Calculated properties

PBEsol run on LiAsF6 (R-3) finished: calculated band gap = 5.02 eV
r2SCAN run on TaMo (Cmmm) finished: calculated band gap = 0.00 eV
PBE run on WSe2, 2D form finished: calculated band gap = 1.55 eV
PW91 run on SnGe2O6 (C2), +1.2% biaxial strain in the (001) plane finished: calculated band gap = 2.72 eV
PBEsol run on AgCuAl (Imm2), +3% [001] uniaxial strain finished: calculated band gap = 0.00 eV
PBEsol run on Al2Cu (P-3m1), under biaxial strain of -2% in the (0001) plane finished: calculated band gap = 0.00 eV [expt.: unstrained Al2Cu (Al2Cu type, I4/mcm): band gap = 0 eV (a metal, no gap)]
GW (G0W0@PBE) run on Pb2SSe (Pmm2) finished: calculated band gap = 0.91 eV [expt.: PbS0.5Se0.5 (alloy, Fm-3m): band gap = 0.33 eV (300 K)]
PBE0@PBE run on CaMg2PBi (P3m1), under biaxial strain of +1.2% in the (11-20) plane finished: calculated band gap = 1.75 eV
PBEsol run on Pb2GaVO6 (Pmm2) finished: calculated band gap = 0.94 eV
PBEsol run on HfTi3N4 (C2/m) finished: calculated band gap = 0.00 eV
revPBE run on Ni2AlFe (P4/mmm), lattice parameters set to Ni2MnFe values finished: calculated band gap = 0.00 eV
PW91 run on Li2TaNbO6 (P4/m), at p = 20 GPa finished: calculated band gap = 2.21 eV
HSE06@PBE run on W2SSe3 (P3m1) finished: calculated band gap = 1.22 eV
HSE06@PBE run on HfGe3Si2N8 (Pm) finished: calculated band gap = 3.59 eV
B3PW91 run on WSTe (P-6m2), under biaxial strain of -2.4% in the (0001) plane finished: calculated band gap = 0.78 eV
GW (G0W0@PBE) run on WO3 (Pm-3m) finished: calculated band gap = 1.08 eV [expt.: WO3 (phase not stated): band gap = 2.8 eV (orthorhombic)]
WC run on WMoO6 (P4mm) (remark: doubtful: the gap is so narrow that the bands may be crossed or inverted) finished: calculated band gap = 0.08 eV
PBEsol run on beta-NbRu finished: calculated band gap = 0.00 eV
WC run on Au2BiScO4 (P-3m1), under biaxial strain of +0.75% in the (0001) plane finished: calculated band gap = 1.04 eV
PBE run on RbLaTi2O6 (P4/mmm) finished: calculated band gap = 1.72 eV
HSE06 run on rutile HfO2 finished: calculated band gap = 5.55 eV [expt.: HfO2 (phase not stated): band gap = 5.65 eV (indirect)]
r2SCAN run on TiTa2IrCo8 (Cm) finished: calculated band gap = 0.00 eV
LDA run on Ti2Sn2S5Te3 (Pm), under biaxial strain of +1.2% in the (001) plane finished: calculated band gap = 0.00 eV
PBE run on Ge4SSe2Te (Pm), under biaxial strain of -0.5% in the (001) plane finished: calculated band gap = 0.55 eV